Calculated properties

| crystal | symmetry | case | method | result | observed |
|---|---|---|---|---|---|
| Cd3ZnS3Se | No. 156 | - | GLLB-SC | computed min. direct gap 2.175 eV | - |
| ScNbSe4 | No. 187 | (0001) in-plane biaxial strain of -2.4% | optB86b-vdW | DOS near EF (about ±0.2 eV) 0.935 states/eV per atom | - |
| Zn3GeSe4 | - | ultrathin sheet | SevenNet-0 (machine-learned potential) | E_f -0.23 eV atom⁻¹ | - |
| MgCdAl4O8 | F-43m | - | PBE0@PBE | computed min. direct gap 6.030 eV | - |
| WAl5 | No. 182 | uniaxially strained by +1.6% along [0001] | PET-MAD-S 1.6 (machine-learned potential) | V/N 15.2 Å³ per atom | - |
| OsTcO6 | No. 123 | - | GGA-PBEsol | volumetric mass density 6.138 g/cm3; lattice parameter along the a axis 5.279 Å; unit-cell edge length c 3.729 Å; average distance from the Os site to its 6 nearest neighbors 1.873 Å | - |
| cubic lead hafnium oxide | - | - | revTPSS | V/N 14.1 Å³ per atom | PbHfO3 (Pbam): volume 14.12 Å³/atom (diffraction) |
| Pb2CuTeO6 | I4/m | +1% biaxial strain in the (001) plane | r²SCAN | V/N 13.0 Å³ per atom | - |